Pt(NH3)4Cl2·4NH3 (P21/c): calculated and measured properties

### Volume
| source | value | notes |
|---|---|---|
| r²SCAN+rVV10 | 9.19 Å³/atom | calculated |
| measured | 9.59 Å³/atom | 123 K, diffraction |